Simulation summary

- Zn2CdWO6 (Imm2): SevenNet-0 (machine-learned potential) wavenumber of the lowest-lying optical phonon at the Brillouin zone centre (negative if imaginary) -133.6 1/cm
- hcp Zn: DFT (PBEsol) (remark: doubtful) density of states within about 0.2 eV of the Fermi energy 0.180 states/eV per atom
- Ru5Pt (Pmmn), -0.75% biaxial strain in the (001) plane: SCAN density of states within about 0.4 eV of the Fermi energy 0.874 states/eV per atom
- Ti2HfCN2 (I4/mmm): MACE-MPA-0 (machine-learned potential) shear modulus (VRH average) 181.4 GPa, VRH Young's modulus 444.8 GPa, second-order elastic constant C11 512.0 GPa, second-order elastic constant C12 170.3 GPa, second-order elastic constant C13 122.3 GPa, second-order elastic constant C33 578.1 GPa
- tetragonal YNbO4 (No. 115): PBE0 calculated VBM–CBM gap 3.93 eV [experiment: YNbO4 (monoclinic fergusonite, C2/c): band gap = 4.55 eV (powder, UV-vis diffuse reflectance)]
- rhombohedral ordered AlP0.5As0.5 (No. 160), -2.4% equibiaxial strain in (0001): r2SCAN meta-GGA V/N 21.0 Å³/atom
- Sc4N3F3 (C2), +2% uniaxial strain along [100]: DFT (PBE) direction-averaged hole mass mh (harmonic mean) 2.048 m_e
- pyrite-type ZnSe2 (Pa-3): DFT (PBEsol) V/N 20.2 Å³/atom
- orthorhombic AlPb2NbO6 (No. 25): MACE-MPA-0 (machine-learned potential) (remark: without LO-TO splitting) top zone-centre optical mode 651 1/cm
- tetragonal Li4WO4 (No. 87): DFT (PBEsol) formation energy from the elements -1.97 eV atom⁻¹
- monoclinic ordered CGe0.5Si0.5 (No. 12): DFT (PBE) avg. NN distance at the C site (4 neighbors) 1.757 Å
- ZrV3Si2Ge2 (Pm): revPBE V/N 15.5 Å³/atom
- tetragonal TiCoGa5 (No. 123), pressure: 12 GPa: DFT (PBE) V/N 14.2 Å³/atom
- In5ScN6 (R3): r2SCAN meta-GGA V/N 15.4 Å³/atom
- magnesite (MgCO3) (No. 167): HSE06 hybrid DFT calculated VBM–CBM gap 7.14 eV
- triclinic ordered PtS0.5Se1.5 (No. 2): optB86b-vdW (remark: doubtful: it includes the strain energy of another functional's geometry) formation energy from the elements -0.39 eV atom⁻¹
- orthorhombic CsKFe4As4 (No. 65): rSCAN (remark: doubtful: it includes the strain energy of another functional's geometry) formation energy from the elements -0.20 eV atom⁻¹
- monoclinic Zr3S2Se4 (No. 12): PBE+D3(BJ) wavenumber of the lowest-lying optical phonon at the Brillouin zone centre (negative if imaginary) 65.46 1/cm
- orthorhombic SrAl2PbO6 (No. 44): PBE+U (remark: doubtful: the gap is so narrow that the bands may be inverted) CBM effective mass 0.25 m_e
- WMoS4 (R3m), +2.25% biaxial strain in the (0001) plane, other dimensions held: PBE+D3(BJ) average nearest-neighbor distance 2.420 Å, minimum first-shell coordination distance d_min of S 2.416 Å, longest S–X distance (X = first-shell neighbor) 2.423 Å
- ZrO2 (Fm-3m), on the lattice of CeO2: r²SCAN+rVV10 direction-averaged hole mass mh (harmonic mean) 0.736 m_e, shear modulus (VRH average) 53.34 GPa, VRH Young's modulus 136.3 GPa, second-order elastic constant C11 333.8 GPa, second-order elastic constant C12 -13.30 GPa [experiment: unstrained ZrO2 (cubic, Fm-3m): Young's modulus = 210 GPa, C11 = 410 GPa (single crystal), C12 = 110 GPa (single crystal); unstrained ZrO2 (monoclinic, P21/c): shear modulus = 96.5 GPa]
- hexagonal TiSiO4 (No. 186), lattice fixed to that of SnSiO4: DFT (PBEsol) (remark: doubtful) direction-averaged hole mass mh (harmonic mean) 1.845 m_e
- monoclinic InGa2AlAs4 (No. 8): DFT-LDA direction-averaged hole mass mh (harmonic mean) 0.086 m_e
- trigonal MgCd4ZnS6 (No. 156), +2.4% equibiaxial strain in (10-10): vdW-DF2 CBM effective mass 0.15 m_e
- orthorhombic ordered W0.375Mo0.625N (No. 25), ordered, space group Pmm2, 31% unlike pairs: r²SCAN+SOC (remark: doubtful: it includes the strain energy of another functional's geometry) total-energy difference E − E(ordered Pm) -49.10 meV/atom
- hexagonal TaMo3S8 (No. 187), (0001) in-plane biaxial strain of -1.5%, no out-of-plane cell relaxation: DFT-LDA density of states within about 0.4 eV of the Fermi energy 0.173 states/eV per atom
- rhombohedral In4GaAsSb4 (No. 166), pressure: 2 GPa: LAK (remark: doubtful) density of states within about 0.2 eV of the Fermi energy 0.557 states/eV per atom
- rhombohedral Sc2CO (No. 160): WC (remark: doubtful: it includes the strain energy of another functional's geometry) formation energy from the elements -1.60 eV atom⁻¹
- orthorhombic ZrPb2O6 (No. 21): PW91 (remark: doubtful: it includes the strain energy of another functional's geometry) formation energy from the elements -1.43 eV atom⁻¹
- orthorhombic CuGaSiO4 (No. 24), pressure: 3 GPa: TPSS calculated VBM–CBM gap 0.54 eV
- rhombohedral As2SeTe2 (No. 166): PBE+D3(BJ) calculated Eg^dir 0.208 eV
- rhombohedral Sc2Ga2AlN5 (No. 160): DFT (PBEsol) direction-averaged hole mass mh (harmonic mean) 0.670 m_e